Computed values

MgTiO3 in C2/m, (100) surface, 6.3 Å film
functional: PBE+U
remark: doubtful: it includes the strain energy of another functional's geometry
surface energy: 0.33 J/m^2

Pt₂S₂SeTe in P3m1, no. 156, two-dimensional (2D) nanosheet, 3-layer-thick film
functional: PBE+D3(BJ)
average nearest-neighbour interatomic distance: 2.496 Å
vertical distance between the top and bottom atoms: 26.87 Å
average layer spacing d_avg: 9.628 Å

GaAlSb₂(11-20) slab in R3m, no. 160, d_slab = 6.5 Å
functional: LDA
E_vac − EF: 4.94 eV

HfWO₄(100) slab in P-1, no. 2, d_slab = 5.0 Å
functional: r2SCAN
IP: 3.54 eV

InAlPSb(11-20) slab in P3m1, no. 156, d_slab = 6.5 Å
functional: PET-OMAD-S (machine-learned potential)
surface energy: 0.58 J/m^2

Ge3Si11 in Cm, Sn substituting for Ge (site 2 of 3), 1 in 6
functional: r2SCAN
remark: doubtful: the k-points may have missed a band edge, or a crossing of bands
calculated max. energy gap near EF: 0.685 eV
calculated energy gap between occupied and unoccupied states: 0.685 eV

Zr₂S₂SeTe in Pm, no. 6
functional: MACE-MPA-0 (machine-learned potential)
remark: doubtful: it includes the strain energy of another functional's geometry
formation enthalpy: -1.30 eV atom⁻¹

Sc₂In₂AlN₅(010) slab in Imm2, no. 44, d_slab = 4.6 Å
functional: PBE
surface energy: 0.84 J/m^2

Ti₂GeSi₃ in C222, no. 21, neutral vacant Ti site (site 3 of 3), 24-atom cell, chemical potentials of the pure elements
functional: PBEsol
defect formation energy: 4.00 eV

RbLiO(11-20) slab in P6₃/mmc, no. 194, d_slab = 6.8 Å
functional: PBE+D3(BJ)
IP: 1.95 eV

Hf₄Zr₂C₅N in Pm, no. 6
functional: PET-OMat-S (machine-learned potential)
formation enthalpy: -1.16 eV atom⁻¹

Sn₃S₅Se in R3, no. 146
functional: PBEsol+D3(BJ)
electron effective mass m*: 0.34 m0

wurtzite zinc telluride in P6₃mc, no. 186
functional: LDA
remark: doubtful: it includes the strain energy of another functional's geometry
formation enthalpy: -0.20 eV atom⁻¹
lab value: ZnTe (F-43m): formation enthalpy = -28.1 kcal/mol (298 K)

SrHfTe₆ in Amm2, no. 38, two-dimensional (2D) nanosheet, 2-layer-thick film
functional: LDA+SOC
average DOS within approximately ±0.2 eV of the Fermi level: 0.367 states/eV per atom

In₃AlAs₃Sb in R3m, no. 160
functional: PBEsol
unit cell dimension a: 4.307 Å
lattice parameter c: 42.45 Å

TaTiC₂(110) slab in P4/mmm, no. 123, d_slab = 6.6 Å
functional: PBE
average nearest-neighbour interatomic distance: 2.150 Å
film thickness (nucleus to nucleus): 4.527 Å
smallest interatomic separation: 2.084 Å

alpha-germanium selenide, two-dimensional (2D) nanosheet, 3-layer-thick film
functional: rev-vdW-DF2
IP: 4.72 eV
lab value: GeSe (orthorhombic (GeS-type, Pnma)): ionisation energy = 5.47 eV (photoemission)

In₄Al₄P₄Sb₃As in R3m, no. 160
functional: PET-MAD-S 1.6 (machine-learned potential)
G_Hill: 28.75 GPa
Hill-averaged Young's modulus: 74.17 GPa
C11: 104.1 GPa
C12: 40.29 GPa
C13: 32.27 GPa
C33: 112.1 GPa

gallium arsenide(110) slab, d_slab = 8.0 Å
functional: PBEsol
EA: 4.05 eV
lab value: electron affinity = 4.07 eV (single crystal, (110) face, photoelectric threshold minus gap)

Bi3SbS2Se4 in Cm
functional: r2SCAN+D3(BJ)
direction-averaged hole mass mh (harmonic mean): 0.308 m0

monoclinic aluminum niobate(100) slab, d_slab = 17.4 Å
functional: HSE06@PBE
calculated direct band gap: 5.323 eV

In₃As₂Sb in I-4m2, no. 119, Sn atom occupying a Sb lattice site, 1 out of 5
functional: PBEsol
remark: doubtful
total magnetization of the cell: 0.479 Bohr magnetons
highest spin moment of any atom: 0.071 Bohr magnetons

KNaBaSnO4 in P-1
functional: PBEsol
electron effective mass m*: 0.34 m0

CdZn₃SO₃ in Pm, no. 6, biaxially strained by +1.5% in the ordered crystal's own (001) plane
functional: PBEsol
unit cell dimension a: 5.555 Å
unit-cell edge length b: 3.516 Å
lattice parameter c: 6.127 Å